Simulation summary

When rutile tin dioxide (P4_2/mnm) (+2% biaxial strain parallel to (110)) is calculated with r2SCAN (remark: without LO-TO splitting), the highest-frequency Γ mode without LO–TO splitting is 735 cm⁻¹. In experiments on unstrained SnO2 (rutile, P42/mnm), the highest zone-centre phonon is 776 cm⁻¹ (B2g Raman).
We ran PBEsol on InB3P2Sb2 (R3m) (remark: doubtful: it includes the strain energy of another functional's geometry) and found that its formation energy is 0.22 eV/atom.
When Fe2CaSrO6 (P4/mmm) is calculated with PBE, the unit-cell parameter a is 3.820 Å, the unit cell dimension c is 7.626 Å, the mass per unit volume is 5.005 g cm⁻³ and the average nearest-neighbour interatomic distance is 2.058 Å.
When TiNi3GeSi3 (Pm) is calculated with revPBE (remark: doubtful: it includes the strain energy of another functional's geometry), the formation energy is -0.31 eV/atom.
We ran PBE+D3(BJ) on Be2KBO3F2 (R32) and found that its calculated Eg^dir is 6.303 eV. In experiments on it, the optical gap is 8.45 eV (UV absorption edge).
We ran r2SCAN on Zr2TaN3 (I4/mmm) and found that its mass per unit volume is 9.699 g cm⁻³, its average nearest-neighbour interatomic distance is 2.232 Å, its unit-cell parameter a is 3.200 Å, its unit cell dimension c is 13.56 Å and its Zr-site bond length averaged over the 6 nearest neighbours is 2.265 Å.
When AlB3N3P (Imm2) (at 3 GPa) is calculated with rev-vdW-DF2, the harmonic mean of the directional hole effective masses is 0.547 m₀.
We ran PBEsol on SiGeP2O (P2_1) and found that its harmonic mean of the directional hole effective masses is 0.648 m₀.